Calculated properties

At the rVV10 level, orthorhombic SrClI (space group Pnma, orthorhombic) shows a cell volume per atom of 31.1 Å³/atom. At the PBEsol level, monoclinic AlInS₂Se (space group Cc, monoclinic) shows a S-wave velocity of the polycrystalline material of 1.974 km s⁻¹ and a θ_D from elastic constants of 217.4 K. At the LDA level, CdZrN2 (space group R-3m) shows an incompressibility of 202 GPa. At the PBEsol level, KRbLi2I4 (space group Amm2) shows a formation energy from the elements of -1.50 eV atom⁻¹. According to B3LYP, BaWF6 (space group R-3m) (on the lattice of BaPbF6) (remark: doubtful: a missing or small moment may come from starting with too little spin, or none) has a calculated minimum direct energy gap of 1.805 eV. At the rVV10 level, trigonal ordered SnS₀.₂₅Se₁.₇₅ (space group P3m1, trigonal) shows an elastic stiffness c33 of 32.66 GPa, an elastic stiffness c44 of 9.10 GPa and a ν_H of 0.290. According to HSE06, tetragonal In₂SeBr₄ (space group I4/mmm, tetragonal) has a maximum zone-centre vibrational frequency of the computational cell of 164.8 cm^-1. At the HSE06 level, trigonal Sn₂CdS₂Se (space group P3m1, trigonal) shows a calculated minimum direct energy gap of 0.566 eV and a m_h* (harmonic average over directions) of 0.371 m0. According to PET-OMat-S (machine-learned potential), Lu2RuNi3 (space group R-3m) (-1.2% biaxial strain in the (10-10) plane) has an elastic strain energy of 3.194 meV/atom and a half-trace of the in-plane stress tensor (compression negative) of -2.828 GPa. According to LDA, tetragonal Ta-Ti-Rh compound Ta₃TiRh₂ (space group P4mm, tetragonal) has an average DOS within approximately ±0.2 eV of the Fermi level of 0.843 states/eV per atom. According to vdW-DF-C09, MoTlOCl4 (space group C2) has a net spin moment of 0.14 μ_B/atom. According to r2SCAN, hexagonal ordered Si₀.₅Sn₀.₅ (space group P6₃mc, hexagonal) (remark: without LO-TO splitting) has a highest-frequency Γ mode without LO–TO splitting of 353 cm^-1. At the vdW-DF2 level, rhombohedral BaSbO₃ (space group R-3, rhombohedral) (cell parameters taken from BaBiO₃) shows a calculated minimum direct energy gap of 1.384 eV. In the lab, unstrained BaSbO3 (breathing-distorted cubic perovskite, Fm-3m) shows a smallest direct gap of 2.54 eV (powder, 300 K, diffuse reflectance spectroscopy). At the PET-OMat-S (machine-learned potential) level, hexagonal Y-La compound YLa (space group P-6m2, hexagonal) shows a formation energy from the elements of 0.04 eV atom⁻¹. At the optB88-vdW level, cubic gold arsenide (Au₃As) (space group Pm-3m, cubic) shows a cell volume per atom of 30.4 Å³/atom. According to r²SCAN+SOC, tetragonal indium gallium aluminum antimonide (InGa₂AlSb₄) (space group I-4, tetragonal) has a m_h* (harmonic average over directions) of 0.070 m0. According to WC, Y2GaAl (space group P4/mmm) has an average DOS within approximately ±0.2 eV of the Fermi level of 0.408 states/eV per atom and a Fermi-surface average of v_F of 4.912 10⁵ m/s. At the r2SCAN level, rhombohedral ordered Sn₀.₄Si₀.₆ (space group R3m, rhombohedral) shows a cell volume per atom of 25.8 Å³/atom. At the PBEsol level, monoclinic Al₄PAsSb₂ (space group Cm, monoclinic) shows an incompressibility of 63 GPa. According to HSE06, tetragonal copper silver tin telluride (CuAg₂SnTe₄) (space group I-42m, tetragonal) has an average DOS within approximately ±0.2 eV of the Fermi level of 0.435 states/eV per atom. According to PBEsol, trigonal GaIn₃N₃As (space group P3m1, trigonal) has a cell volume per atom of 16.9 Å³/atom. According to r2SCAN, cubic Mn-Fe-Ni-Ga compound MnFeNiGa (space group F-43m, cubic) has a wavenumber of the lowest-lying optical phonon at the Brillouin zone centre (negative if imaginary) of 217.5 cm^-1. According to r2SCAN, InAl3As3P (space group P3m1) has a wavenumber of the lowest-lying optical phonon at the Brillouin zone centre (negative if imaginary) of 46.72 cm^-1, a direction-averaged lattice contribution to the thermal conductivity at 300 K of 24.08 W/m-K, a κ_lat ⊥ c at 300 K of 29.84 W/m-K, a lattice thermal conductivity parallel to c (300 K) of 12.56 W/m-K and an isotropic average of the lattice thermal conductivity tensor at 300 K in the absence of isotopic disorder of 24.10 W/m-K. According to PBEsol, RbCs2OCl (space group P4/mbm) has an electron effective mass m* of 0.37 m0.